Crystal, Symmetry, System, experiment, Method, Remark, Result
the gas-phase silylation Ir(CH2CHCH2)(CO)3 + Si2H6 → Ir(SiH3)(CO)3 + SiH3CH2CHCH2, -, -, -, r²SCAN-D4//ωB97X-D3(BJ), not checked against measurements, reaction enthalpy at 298 K -15.0 kJ/mol
Si dangling bond with two Si and one O back bonds near the Si(001)/SiO₂ interface, -, "1.2 Å into the Si from interface 1, total charge -1, reaction: Si-H → bare Si + H in a nearby bond", -, r2SCAN, "one path at one site in one model; a carrier stays in the bands, so the reacting atoms have another charge; only H's modes are counted; the same calculation in HSE06 missed its lab check", zero-point correction to the forward barrier (with hydrogen) -0.072 eV; zero-point correction to the forward barrier (with deuterium) -0.051 eV; zero-point correction to the reverse barrier (with hydrogen) -0.049 eV; zero-point correction to the reverse barrier (with deuterium) -0.035 eV; zero-point correction to the reaction energy (with hydrogen) -0.023 eV; zero-point correction to the reaction energy (with deuterium) -0.017 eV
amorphous SiO2 with 4.1 OH per nm², -, "tetrakis(dimethylamido)hafnium adsorbed on a full inhibitor layer of 2,2,6,6-tetramethyl-3,5-heptanedione (enol) (bound by Hthd + OH* → C11H19O2* + H2O; 1.4 per nm²), less one molecule per cell,, 1.45 nm² cell", -, transition-state theory on rev-vdW-DF2//r²SCAN+rVV10, not checked against measurements; one patch of a glass that a learned potential made; the slab has a lower form; with estimated vibrations, log10 of the rate constant of molecular desorption in s⁻¹ (150 °C) 12.2
freestanding ZnO thin film with (0001) orientation and 2 cation layers derived from the wurtzite structure (P63mc), -, "(2×2) cell, OH⁻(ads) on the (+) face, H⁺(ads) on the (−) face, 2 of each per 36 Å²", -, r²SCAN+rVV10, not checked against measurements; sensitive to the arrangement of H, vacuum level at the polarization's positive face minus that at its negative face -0.98 eV
bare W(110) versus amorphous Si3N4 with 4.3 NH2 and 4.3 NH per nm², -, "initial uptake of Mo(C6H6)2 after the inhibitor acetylacetone (enol) (100 Pa; a full layer wherever it stays), precursor at 10 Pa", -, transition-state theory on r²SCAN+rVV10 (no better than guessing on published processes), "this method missed its lab check on sticking probabilities; first steps on ideal surfaces, not a film's selectivity; one patch of a glass that a learned potential made; the limits are for a further step that takes 1 s or no time; the slab has a lower form; this approach missed its lab check on selectivity; uptake on Si3N4 may be too low; uptake on W(110) is rough", lower limit of log10 of the uptake rate on W(110) over that on Si3N4 (150 °C) -5.8; lower limit of log10 of the uptake rate on W(110) over that on Si3N4 (250 °C) -4.8; lower limit of log10 of the uptake rate on W(110) over that on Si3N4 (350 °C) -4.1; upper limit of log10 of the uptake rate on W(110) over that on Si3N4 (150 °C) -2.1; upper limit of log10 of the uptake rate on W(110) over that on Si3N4 (250 °C) -1.9; upper limit of log10 of the uptake rate on W(110) over that on Si3N4 (350 °C) -1.8
bare TiN(100) slab, -, "N,N-dimethylaniline adsorbed, A = 1.16 nm², P = 10 Pa", -, transition-state theory on r²SCAN+rVV10, not checked against measurements, "log10 of the equilibrium fractional coverage by the intact molecule, ignoring reactions (250 °C) -1.3"
CrB-type HfAl, #63, -, formation enthalpy = -79.79 kJ/mol (direct synthesis calorimetry), optB88-vdW//rev-vdW-DF2, -, energy of formation -0.40 eV per atom
clean Si(001)-(2×1) surface, -, "reaction Si2H6(g) → Si2H5* + H* (dissociative adsorption; Si2H5 goes to the Ga atom and H to the Si atom) at the two atoms of one dimer (bare Si and bare Ga), in-plane supercell area 2.36 nm²", -, RPBE//r²SCAN+rVV10, not checked against measurements, "adsorption energy before reaction (negative if bound) 0.08 eV; reaction energy (from the separated reactants to the product, at the best site found) -1.00 eV"
C, #227, "recoiling C atom, struck atom bonded to 4 C, 184 atoms per cell, 0 K, momentum transfer along [-1 -0.32 -0.49], 54° off the direction to a bonded atom, C lying 2.9 Å downrange at a lateral offset of 0.4 Å", -, r²SCAN molecular dynamics, not checked against measurements, "threshold displacement energy (for any lasting damage) 41.0 eV; threshold displacement energy (for a Frenkel pair, not necessarily of the struck atom) 41.0 eV"
barium interstitial in amorphous SiO₂, -, EF at midgap, -, r2SCAN, not checked against measurements; a learned potential made the glass, most stable charge state 2 e
amorphous In-Zn oxide (In:Zn = 1:2), -, "O vacancy (charge +1; the missing O was bonded to 2 In and 1 Zn; nearest metals Zn at 1.7 Å, In at 1.8 Å, In at 2.3 Å, In at 3.3 Å and Zn at 3.6 Å)", -, r2SCAN, not checked against measurements; a learned potential made the glass; this form is never the stable one in HSE06, "standard deviation of the whole ESR pattern from In, Ga and H hyperfine splittings 210.5 mT; standard deviation of the whole ESR pattern from In, Ga and H hyperfine splittings (without the nucleus that adds most) 7.0 mT; participation ratio of the spin (as a share of a cell of about 160 atoms) 0.070"
monoclinic HfO₂, #14, "tellurium dopant on an oxygen site, O site type: 3 × Hf at mean 2.08 Å, spin polarization 0 μB at q = 0 and 1 μB at q = -1", -, r2SCAN, such values missed their lab check, "relaxation energy (charge 0, from the geometry of charge -1) 0.80 eV; Huang Rhys factor (charge 0, from the geometry of charge -1) 22; effective phonon energy (charge 0, along the 0/-1 configuration coordinate) 28 meV; effective phonon energy (charge -1, along the 0/-1 configuration coordinate) 23 meV"
the reaction SiBrI2* → SiBrI* + I* on Si/Ti-terminated C54-TiSi2(131) (axes a < b < c), -, -, -, rev-vdW-DF2, -, Si-I distance in the transition state (breaking bond) 3.19 Å; magnitude of the transition state's imaginary frequency (rigid slab) 61 cm-1; net Bader charge on the adsorbate in the transition state -0.81 e; zero-point correction to the forward barrier -0.01 eV
reaction H2* + F* → HF* + H* on Mo/Si-terminated tetragonal MoSi2(110), -, -, -, optB88-vdW//rev-vdW-DF2, not checked against measurements, reaction energy (each species adsorbed separately) 1.10 eV
"P-doped SiGe (F-43m, 7.3×10²⁰ cm⁻³, 3.12% of Ge sites substituted)", -, "long-range-ordered alloy, regularly spaced neutral dopants, constrained to the pristine r2SCAN cell, no SO coupling", -, TASK on r²SCAN geometries, not checked against measurements, number of free electrons per dopant 1
reaction of BCl₃ with HCOOH to form BCl₂OCHO and HCl in the gas phase, -, -, -, transition-state theory with Eckart tunneling on PW6B95-D3(BJ)//ωB97X-D3(BJ), "the same calculation in ωB97M-V missed its lab check on rates; overstated, as the saddle lies below the reactants", "log10 of the rate constant in cm³ molecule⁻¹ s⁻¹ (100 °C, high-pressure limit) -14.4; log10 of the rate constant in cm³ molecule⁻¹ s⁻¹ (200 °C, high-pressure limit) -14.4; log10 of the rate constant in cm³ molecule⁻¹ s⁻¹ (300 °C, high-pressure limit) -14.3; log10 of the rate constant in cm³ molecule⁻¹ s⁻¹ (400 °C, high-pressure limit) -14.2"
"silicon and cerium co-doped HfO₂, monoclinic P21/c polymorph, 6.25% and 6.25% of cation sites respectively", -, "stress-free, Hf₂₈Si₂Ce₂O₆₄ SQS supercell, one configuration", -, r2SCAN, -, mean static permittivity (at fixed strain) 18.5; lowest principal static permittivity (at fixed strain) 16.0; middle principal static permittivity (at fixed strain) 18.5; highest principal static permittivity (at fixed strain) 21.1
electron-induced heterolysis B(NH₂)₃ → B(NH₂)₂⁺ + NH₂⁻ in the gas phase, -, -, -, PBE0-D3(BJ)//ωB97X-D3(BJ), not checked against measurements, thermochemical threshold energy at 0 K 10.54 eV
amorphous Al₂O₃ surface with an OH density of 7.2 nm⁻², -, "etch step *Al + *OH + HF(g) + HF(g) → *Al-F + HF(g) + H2O(g) (HF turning OH into H2O, with a second HF as the proton's relay), 1.11 nm² slab cell", -, r²SCAN+rVV10, "one patch of a glass that a learned potential made; the surface is metastable, as it has a lower form", length of the new Al-F bond in the product 1.66 Å
the gas-phase reaction Si2H6 → SiH2(SiH3) + H, -, -, -, a collision-limit estimate on ωB97M-V//PBE0-D3(BJ), not checked against measurements, log10 of an upper bound on the high-pressure rate constant in s⁻¹ (200 °C) -23.7; log10 of an upper bound on the high-pressure rate constant in s⁻¹ (300 °C) -16.5; log10 of an upper bound on the high-pressure rate constant in s⁻¹ (400 °C) -11.4
clean (110) surface of RuAl, -, "C atom (bonded to 3 H and Si; one of 6 alike) of intact adsorbed SiMe3(NHSiMe3), 1.00 nm⁻² coverage", -, RPBE ΔSCF on r²SCAN+rVV10 geometries, "not checked against measurements; at best metastable, as a reacted form is lower; the hole is probably overscreened in this small cell; a charge-transfer final state, so the main line may lie higher", "core-level C 1s binding-energy shift (relative to C bonded to 3 H and Si in gaseous SiMe3(NHSiMe3), after adding the adsorbate-free surface's work function) -0.08 eV"
excess Ru atom dissolved in OSG (SiCOH) with 1 methyl : 3 Si, -, "defect charge 0, energetically preferred site of each cell, arithmetic mean over cells", -, r2SCAN, not checked against measurements; the glass is a bond-switching model, solution energy (against bulk Ru) 4.21 eV; solution energy (against a free Ru atom) -2.06 eV
W(C₂H₅)F₄ adsorbed on the W (110) facet, -, -, -, RPBE//rev-vdW-DF2, "the same calculation in rev-vdW-DF2 missed its lab check; some starts fell apart, so it may be short-lived", "formation energy (against W(s), CH4(g), HF(g) and H2(g)) -1.01 eV"
amorphous Ga-Zn oxide (Ga:Zn = 1:1), -, "O vacancy holding one H (charge 0; as H on metal; the missing O was bonded to 1 Ga and 2 Zn; nearest metals Zn at 1.5 Å, Zn at 2.1 Å, Ga at 2.7 Å, Ga at 3.0 Å and Ga at 3.4 Å)", -, LAK on r²SCAN geometries, not checked against measurements; a learned potential made the glass; this form is never the stable one in HSE06, "standard deviation of the whole ESR pattern from In, Ga and H hyperfine splittings 69.4 mT; standard deviation of the whole ESR pattern from In, Ga and H hyperfine splittings (without the nucleus that adds most) 3.0 mT; participation ratio of the spin (as a share of a cell of about 160 atoms) 0.041"